{"compound": "As1 Ca1 O6 Sb1", "space_group": "P312", "method": "PBEsol", "remark": "without LO-TO splitting", "maximum zone-center phonon frequency (no LO-TO splitting) [1/cm]": 681}
{"compound": "rhombohedral S", "space_group": "R3̄", "system": "P = 1 GPa", "method": "LDA", "remark": "without LO-TO splitting", "maximum zone-center phonon frequency (no LO-TO splitting) [1/cm]": 438, "measured": "S (R-3) at ambient pressure: highest zone-centre phonon 471 cm⁻¹ (183 K, Raman)"}
{"compound": "Cu4 La1 Zn1", "space_group": "F4̄3m", "method": "PBEsol", "remark": "without LO-TO splitting", "maximum zone-center phonon frequency (no LO-TO splitting) [1/cm]": 261}
{"compound": "Ga1 Nb1 Ru2", "space_group": "Fm3̄m", "system": "cell parameters taken from VRu₂Ga", "method": "r2SCAN", "remark": "without LO-TO splitting", "maximum zone-center phonon frequency (no LO-TO splitting) [1/cm]": 280}
{"compound": "Ge1 Li2 Pb1 S4", "space_group": "I4̄2m", "system": "uniaxial strain ∥ [001]: -1.2%", "method": "PBEsol", "strain energy per atom [meV atom⁻¹]": 0.343, "σ (uniaxial, tension positive) [GPa]": -0.466}
{"compound": "Al4 Cu1 Pt2 Rh1", "space_group": "P4mm", "method": "PBEsol", "average volume per atom [Å3/atom]": 13.7}
{"compound": "Cd1 Ga3 Sc2", "space_group": "P3m1", "method": "HSE06", "density of states N(E) averaged over approximately EF ± 0.2 eV [states/eV per atom]": 0.338}
{"compound": "ScRuNiZn", "space_group": "Pmmm", "method": "PBEsol", "frequency of the lowest Γ-point optical mode (negative values denote imaginary frequencies) [1/cm]": 123.4}